Simulation summary

At the PBEsol+SOC level, tetragonal MgTi2Au3 (P4/mmm) (remark: doubtful) shows a net magnetic moment of 0.26 μB/atom.
According to r2SCAN, monoclinic SnSe2 (P21) has a volume of 33.9 Å³/atom. As measured, SnSe2 (P-3m1) has a volume of 25.73 Å³/atom (diffraction).
At the BLYP level, SrLaAu2Ga2 (P-3m1) shows a density of states within about 0.2 eV of the Fermi level of 0.899 states/eV per atom.
According to PBEsol, Ruddlesden-Popper Ba2SnO4 (+1% strain applied along the [001] axis) has an energy relative to the unstrained cell of 0.760 meV/atom and a uniaxial stress, positive in tension of 1.559 GPa.
At the PET-OMat-S (machine-learned potential) level, tetragonal CoNi2Ga3 (P4/mmm) (remark: without LO-TO splitting) shows a highest zone-center phonon frequency of 223 cm-1.
According to PBEsol, GaAsO4 (Cmmm) (on the lattice of AlAsO4) (remark: without LO-TO splitting) has a highest zone-center phonon frequency of 877 cm-1.
At the rev-vdW-DF2 level, cubic MgY3O (Pm-3m) shows a lowest optical phonon at the zone centre (negative if imaginary) of 125.4 cm⁻¹.
At the SevenNet-l3i5 (machine-learned potential) level, tetragonal Rb2MgGeO4 (I-4) shows a formation energy of -1.99 eV/atom.
According to LDA, tetragonal InGa2N3 (I-4m2) has a theoretical smallest direct gap of 0.755 eV.
At the LDA level, monoclinic ordered Ba1.5Sr0.5ZnPSb (Pm) (in the Ba3SrZn2As2Sb2 lattice) shows a theoretical band gap of 0.46 eV.
At the LAK level, monoclinic Ti2Nb4N3 (Cm) shows a theoretical band gap of 0.00 eV.
According to HSE06, cubic ScMnNiPt (F-43m) has a net magnetic moment of 1.45 μB/atom.
At the vdW-DF-C09 level, rhombohedral NaICl6 (R-3) shows a bulk modulus of 26 GPa.
At the HSE06 level, orthorhombic W2SiC (Imm2) shows a volume of 12.6 Å³/atom.
At the r2SCAN level, rhombohedral ordered In0.5Al1.5O3 (R-3) shows a mean electron effective mass of 0.39 m_e.
According to r2SCAN, orthorhombic Ba4PBr5 (Immm) has a density of 4.067 g/cm³, a mean distance to the nearest neighbour of 3.248 Å, a lattice constant a of 4.877 Å, a lattice constant b of 8.826 Å, a lattice constant c of 18.59 Å and a mean distance from Br to its 3 nearest neighbours of 3.283 Å.
At the HSE06 level, orthorhombic CaMoO4 (Cmcm) shows a theoretical smallest direct gap of 5.241 eV. As measured, CaMoO4 (tetragonal scheelite, I41/a) has a band gap of 3.79 eV (powder, UV-vis diffuse reflectance).
At the LAK level, SnPb (P4/mmm) (remark: doubtful) shows an energy of mixing from Pb and Sn in the Fm-3m structure of -5.367 meV/atom.
According to HSE06, monoclinic PtPdIn (C2/m) has a density of states within about 0.2 eV of the Fermi level of 0.242 states/eV per atom.
According to PBEsol, tetragonal ordered TiSi0.75Ge0.25Te (I-42m) has a volume of 18.6 Å³/atom.
According to r2SCAN, monoclinic Rb2Cd2OSe2 (C2/m) has a volume of 27.2 Å³/atom.
At the MEAM (force field) level, AlN (F-43m) (-1% uniaxial strain along [110]) shows an energy relative to the unstrained cell of 0.658 meV/atom and a uniaxial stress, positive in tension of -2.062 GPa.
At the HISS level, monoclinic AgSeO3 (P21/m) (biaxially strained by +4.5% in the (001) plane) shows a volume of 13.3 Å³/atom.
At the r2SCAN level, tetragonal RhIn2 (I4/mcm) (remark: doubtful: the cell's symmetry or starting geometry may have kept it from a lower structure) shows a volume of 20.2 Å³/atom.